Computed values

GGA-PBE gives perovskite CaCoH$_3$ an atomic volume of 8.7 Å3/atom.

r²SCAN predicts that MnNiCuSb in F$\bar{4}$3m has an atomic volume of 14.4 Å3/atom.

r²SCAN+rVV10 predicts that 2H-LiNbSe$_2$ has an atomic volume of 18.0 Å3/atom.

r²SCAN+U predicts that Bi$_2$CoFeO$_6$ in Pmn2$_1$ has an atomic volume of 13.3 Å3/atom.

r²SCAN predicts that Ba2NiH5 in I4mm has an atomic volume of 15.3 Å3/atom.

r²SCAN+rVV10 gives Gd$_2$PdO$_4$ in I4/mmm an atomic volume of 13.2 Å3/atom.

r²SCAN gives CoMn$_2$Fe$_3$O$_8$ in Cm an atomic volume of 10.6 Å3/atom.

r²SCAN+D4 predicts that RhO(OH) in Fdd2 has an atomic volume of 8.2 Å3/atom.

r²SCAN gives YNi$_3$Si$_2$ in P6/mmm an atomic volume of 13.7 Å3/atom.

In the lab, Te2Br (Pnma) shows a volume of 31.98 Å³/atom (diffraction). rev-vdW-DF2 predicts that Te$_2$Br in C2/m has an atomic volume of 34.5 Å3/atom.

r²SCAN gives YPb in Pnma an atomic volume of 29.0 Å3/atom.

r²SCAN+U+rVV10 predicts that Tl$_3$CrCl$_5$ in C2/c has an atomic volume of 26.9 Å3/atom.